Computed values

crystal	space group	functional	result	measured
ordered ZrFeIrGa0.5Al0.5	P-4m2	r2SCAN meta-GGA	mean Zr Bader volume 12.4 Å^3; mean Fe Bader volume 14.0 Å^3; mean Ir Bader volume 24.6 Å^3; mean Ga Bader volume 14.1 Å^3; mean Al Bader volume 7.1 Å^3	-
Ca3Zr2NbN6	C2/m	r2SCAN meta-GGA	minimum niobium–nitrogen bond distance d_min 2.18 Å; minimum zirconium–nitrogen bond distance d_min 2.25 Å; minimum calcium–nitrogen bond distance d_min 2.45 Å	-
Ga2AmSe4	Cccm	r2SCAN+rVV10	net magnetic moment μ 0.0 μ_B/atom	-
La2Pd4InP3	P-4m2	r2SCAN meta-GGA	interband ε_2 averaged over 800–2500 nm 29	-
CuFe2MnN	P4/mmm	r2SCAN meta-GGA	principal component of the electric field gradient at the copper site 0.12 ×10²¹ V/m²; η_Q(Cu) 0.00; modulus of the copper nuclear quadrupole coupling e²Qq/h 0.665 MHz; highest ν_NQR(Cu) 0.332 MHz; principal component of the electric field gradient at the nitrogen site 0.65 ×10²¹ V/m²; η_Q(N) 0.00	-
Au6HfZn6	P6/mmm	r2SCAN meta-GGA	small-sphere absorption in water over the 400–700 nm range 13 μm²/μm³; small-sphere absorption in water over the 700–1350 nm range 3.2 μm²/μm³	-
Ba3MnFe2O8	P-3m1	r2SCAN+U	separation of the two highest valence bands in the VBM spin channel 0.00 eV	-
Ag2SnGeS4	Pmn21	r2SCAN + SOC	spin-splitting energy ΔE (VB) 0.00 meV; conduction band spin-splitting energy 5 meV	-
CuPd4	I4/mmm	r2SCAN meta-GGA	Pd 4d PDOS at E_F (states/eV/Pd atom) 1.41; Cu 3d PDOS at E_F (states/eV/Cu atom) 0.42	-
CuMnScSe3	P21/m	r2SCAN shifted to the HSE06 gap	refractive index in the long-wavelength limit 3.01; high-frequency dielectric constant ε_∞ 9.08; index of refraction n for 589 nm light 3.50; Δn (long-wavelength limit) 0.133; Δn(589 nm) 0.173; optical absorption edge at 1 μm⁻¹ (direct transitions only) 1.78 eV	-
Cs2CaInSb2	Ibam	r2SCAN+rVV10	density of electronic states at ε_F 0.23 per eV per atom	-
Nb2Ru3Sn	Cmmm	r2SCAN meta-GGA	lightness (L*) 81; colour parameter a* -1; CIELAB yellow-blue coordinate b* 1; chroma in the CIE L*a*b* colour space 1	-
CoNi7	P-6m2	r2SCAN meta-GGA	E_form 0.0 eV/atom	-
Ce2Cl2F2Se	R-3m	HSE06 hybrid DFT	computed min. direct gap 3.65 eV	-
Br5LiU	C2/c	r2SCAN+U	minimum lithium–bromine bond distance d_min 2.53 Å; minimum uranium–bromine bond distance d_min 2.75 Å	-
Ag3La	Pmmn	r2SCAN meta-GGA	plasma energy ħω_p 3.61 eV; rms electron group velocity at E_F 4.99 ×10⁵ m/s; interconnect figure of merit ρλ 20.1 ×10⁻¹⁶ Ω m²; lowest free-carrier plasma energy 3.06 eV; ħω_p (max) 3.96 eV; ρ_0λ along the best axis 17.0 ×10⁻¹⁶ Ω m²	-
In4Pd5Sr2	Fmmm	r2SCAN meta-GGA	4d-projected electron count per Pd site in the occupied bands 9.4; normalized first moment of the occupied Pd 4d projected density of states about E_F -3.01 eV; 5s-projected electron count per In site in the occupied bands 1.3; normalized first moment of the occupied In 5s projected density of states about E_F -5.90 eV; 5p-projected electron count per In site in the occupied bands 2.2; normalized first moment of the occupied In 5p projected density of states about E_F -2.72 eV	-
HfLaSn	P4/nmm	r2SCAN meta-GGA	5d-projected electron count per La site in the occupied bands 2.2; normalized first moment of the occupied La 5d projected density of states about E_F -1.48 eV; 4f-projected electron count per La site in the occupied bands 0.1; normalized first moment of the occupied La 4f projected density of states about E_F -1.16 eV; 5d-projected electron count per Hf site in the occupied bands 2.9; normalized first moment of the occupied Hf 5d projected density of states about E_F -1.44 eV	-
PdTeY2	R3m	r2SCAN+rVV10	principal component of the electric field gradient at the palladium site 3.78 ×10²¹ V/m²; η_Q(Pd) 0.00; modulus of the palladium nuclear quadrupole coupling e²Qq/h 60.4 MHz; highest ν_NQR(Pd) 18.1 MHz; principal component of the electric field gradient at the tellurium site 8.94 ×10²¹ V/m²; η_Q(Te) 0.00	-
BeO6Sb2	P42/mnm	r2SCAN meta-GGA	minimum beryllium–oxygen bond distance d_min 1.88 Å; minimum antimony–oxygen bond distance d_min 1.96 Å	-
(C6H18N2)Cl2	P-1	r2SCAN+rVV10	average volume per atom 8 Å³/atom	volume = 9.35 Å³/atom (293 K, diffraction)
Al2SnTi5	I4/mmm	r2SCAN meta-GGA	principal component of the electric field gradient at the aluminum site -2.11 ×10²¹ V/m²; η_Q(Al) 0.00; modulus of the aluminum nuclear quadrupole coupling e²Qq/h 7.48 MHz; highest ν_NQR(Al) 2.24 MHz; principal component of the electric field gradient at the tin site 1.03 ×10²¹ V/m²; η_Q(Sn) 0.00	-
ScFe4B2	Cmmm	r2SCAN meta-GGA	E_form -0.3 eV/atom	-
MnO3Ti	Cmcm	r2SCAN+U	E_form -2.8 eV/atom	MnO3Ti (R-3): formation enthalpy = -1358.5 kJ/mol (298 K)